First-principles data

When fluorite-type AuGa2 is calculated with r²SCAN+D4, the stiffness matrix element C33 is 112 GPa, the stiffness matrix element C44 is 24.9 GPa and the stiffness matrix element C66 is 24.9 GPa.

We ran revPBE on rhombohedral AgBiP2Se6 [R-3] (remark: it relaxed far from the starting structure) and found that its calculated minimum direct energy gap is 1.55 eV. Experiment gives it a smallest direct gap of 1.67 eV (at 20 K, by thermoreflectance, on a thin flake).

We ran G0W0 and the Bethe-Salpeter equation, for the lowest exciton, which may be dark or indirect on orthorhombic SmBiW2O9 [Pnma] (structure from r2SCAN relaxation) (remark: 4f levels left out) and found that its calculated optical bandgap is 4.15 eV.

We ran r²SCAN on orthorhombic KIn(TeO3)2 [Pnma] and found that its formation energy per atom is -1.5 eV per atom.

When Ba2BiInSe5 [Cmc21] (on the r2SCAN+rVV10 structure) is calculated with LC-ωPBE, the calculated minimum direct energy gap is 6.54 eV.

When orthorhombic LiGaSe2 [Pna21] (structure from r2SCAN relaxation) is calculated with LC-ωPBE, the calculated electronic band gap is 7.8 eV. Experiment gives LiGaSe2 (Pna21) a band gap of 3.3 eV (powder, diffuse reflectance).

When orthorhombic BaI2 [Pnma] is calculated with GGA-PBE, the formation energy per atom is -1.8 eV per atom. Measurements on it find a formation enthalpy of -602 kJ/mol (298 K).

When Zr3Al [Pm-3m] is calculated with GGA-PBEsol, the G_iso is 58.8 GPa, the isotropic modulus of elasticity E is 149 GPa, the Poisson's ratio (polycrystalline average) is 0.268, the stiffness matrix element C11 is 157 GPa, the stiffness matrix element C12 is 81.8 GPa and the stiffness matrix element C13 is 81.8 GPa. As measured, it has a Young's modulus of 135 GPa (L1_2).

When CsCl-type ScCu is calculated with revPBE, the unit-cell edge length a is 3.286 Å. In the lab, it shows a = 3.257 Å (experimental lattice constant quoted from earlier work).

We ran HSEsol on cubic NbFeSb [F-43m] and found that its V/N is 17 A^3/atom.

We ran vdW-DF-cx on orthorhombic Li2Mo2O5(SeO3)2 [Pmn21] and found that its V/N is 13 A^3/atom.

When rhombohedral B4C is calculated with PBEsol, Reuss's bound at 300 K, on the crystal relaxed again in that, the bulk modulus K is 225 GPa. As measured, it has a bulk modulus of 255 GPa.

When cubic LaRu4Sb12 [Im-3] is calculated with r²SCANh, the G_iso is 59.7 GPa, the isotropic modulus of elasticity E is 152 GPa, the Poisson's ratio (polycrystalline average) is 0.269, the stiffness matrix element C11 is 221 GPa, the stiffness matrix element C12 is 53.5 GPa and the stiffness matrix element C13 is 53.5 GPa. In the lab, LaRu4Sb12 (Im-3) shows a C11 of 167.6 GPa (single crystal, 77 K, ultrasound).

We ran HSE06 on tetragonal NaInTe2 [I4/mcm] and found that its calculated electronic band gap is 1.4 eV.

We ran optB88-vdW on β-NiAl and found that its V/N is 12 A^3/atom. Measurements on it find a volume of 11.96 Å³/atom (diffraction).

When titanite-type CaSi2O5 [C2/c] is calculated with GGA-PBEsol, the G_iso is 71.7 GPa, the isotropic modulus of elasticity E is 189 GPa, the Poisson's ratio (polycrystalline average) is 0.315, the stiffness matrix element C11 is 257 GPa, the stiffness matrix element C12 is 88.2 GPa and the stiffness matrix element C13 is 90.6 GPa.